compound; space group; measured; functional; bulk modulus [GPa]
ScUO4 (scandium uranium oxide); #14; -; r2SCAN+U; 163
Rh4La2As3P; #115; -; r2SCAN; 137
La-Rh-Al compound La2Rh2Al; #15; -; r2SCAN; 88
Sc-Ti-In compound Sc5TiIn6; #71; -; r2SCAN; 75
Ce-Pd-Sn compound CePdSn; #62; -; r2SCAN; 82
γ-Ag3SI; -; -; r2SCAN; 47
L10 AlTi; -; AlTi (γ, P4/mmm): bulk modulus 111 GPa; r2SCAN; 115
Ca-Au-Zn compound Ca3AuZn2; #123; -; r2SCAN; 42
Hf4CS5; #12; -; r2SCAN; 88
NbO2 (niobium oxide); #5; NbO2 (I41/a): bulk modulus 235 GPa; r2SCAN; 149
Rh2SrSiAs; #107; -; r2SCAN; 80
Pd-Cu-Au compound Pd5Cu2Au; #139; -; r2SCAN; 176
ScVO4 (scandium vanadium oxide); #13; ScVO4 (zircon, I41/amd): bulk modulus 178 GPa (300 K, high-pressure powder XRD); r2SCAN; 158
La3Ru2Si4 (lanthanum ruthenium silicide); #12; -; r2SCAN; 96
TiFeB3; Cmcm; -; r2SCAN; 238
Sc3CS2; #12; -; r2SCAN; 120